Calculated properties

According to r2SCAN meta-GGA, RhFeTi₄ (space group P4/mmm, #123) has a density of states N(E) averaged over approximately E_F ± 0.2 eV of 0.765 states/eV per atom.
At the MACE-MPA-0 (machine-learned potential) level, Al₂Cu₂PtCoZr₂ (space group P-4m2, #115) (remark: doubtful: the cell is unstable against strain in DFT) shows a C44 of 29.62 GPa, a Poisson's ratio (Voigt–Reuss–Hill average) of 0.415, a speed of sound (longitudinal, polycrystalline) of 4.774 km s⁻¹, a transverse elastic wave velocity in the polycrystal of 1.816 km s⁻¹ and a Debye temperature Θ_D from the average sound velocity of 246.8 K.
According to GGA-PBEsol, InLu₃C (space group Pm-3m, #221) has a computed VBM–CBM gap of 0.00 eV.
According to MACE-MPA-0+D3(BJ) (machine-learned potential), 4H-tin(IV) sulfide (space group P6₃mc, #186) ([11-20] axis strained uniaxially by +1%) has a strain energy E_s of 0.844 meV per atom and a uniaxial stress (tension positive) of 1.208 GPa.
At the GGA-PBEsol level, CuPdHf (space group I4mm, #107) shows a density of states N(E) averaged over approximately E_F ± 0.2 eV of 0.398 states/eV per atom, an average Fermi velocity of 4.940 10⁵ m/s, a shear modulus (VRH average) of 61.86 GPa, a Hill Young's modulus E_H of 165.3 GPa, a C11 of 203.0 GPa and a C12 of 159.5 GPa.
According to GGA-PBEsol, Co₇Mo₃W₂Nb (space group R3m, #160) (biaxial ε_∥ = -2.4%, (0001) plane) has an atomic volume of 12.1 Å3/atom.
According to r2SCAN meta-GGA, zinc blende magnesium selenide (+3% biaxial strain in (001), no Poisson relaxation) has a median photon energy of the optical transitions of 6.613 eV, a strain energy E_s of 14.76 meV per atom and a mean in-plane stress (negative in compression) of 2.871 GPa.
At the HSE06+D3 level, tetradymite-type Bi₂Te₂Se (space group R-3m, #166) shows a computed lowest direct bandgap of 0.644 eV. When it is measured, the band gap is 0.3 eV (kawazulite, rhombohedral tetradymite-type, single crystal, 295 K, infrared reflectance with Kramers-Kronig analysis).
According to r2SCAN meta-GGA, In₂AgMnTe₄ (space group I-42m, #121) (+3% biaxial strain in (001), no Poisson relaxation) has a computed VBM–CBM gap of 0.00 eV.
According to rev-vdW-DF2, zirconium trisulfide (space group P2₁/m, #11) (+4.5% [001]/[010] shear strain) has a computed lowest direct bandgap of 1.175 eV. When unstrained ZrS3 (ZrSe3 type, P21/m) is measured, the smallest direct gap is 2.57 eV (single crystal, E perpendicular to b, optical absorption).
At the r2SCAN+rVV10 level, C₂₆H₁₈Se₂ (space group P-1, #2) (remark: doubtful) shows a m_h* (harmonic average over directions) of 3.945 m0.
At the optB88-vdW level, YGa3 (space group I4/mmm) (remark: doubtful: it includes the strain energy of another functional's geometry) shows a formation energy of -0.48 eV per atom.
At the r2SCAN meta-GGA level, La4NiPdSn8 (space group Cm) shows a density ρ of 7.365 g/cm3, a mean nearest-neighbour (NN) spacing of 2.839 Å, a unit-cell edge length a of 9.142 Å, a lattice constant b of 9.074 Å, a lattice constant c of 9.362 Å and a β angle of the conventional unit cell of 104.1 °.
At the GGA-PBEsol level, CaYZn2Ga4 (space group Amm2) shows an atomic volume of 18.5 Å3/atom.
According to PBEsol+DMFT, Al₃Co₂Fe₂Si (space group P4/mmm, #123) (P4/mmm chemical order, 25% hetero-pairs) has a computed VBM–CBM gap of 0.00 eV.
According to DFT-LDA, C6H4S4 (space group P-1) (at 1.5 GPa) (remark: doubtful) has a CBM effective mass of 3.00 m0.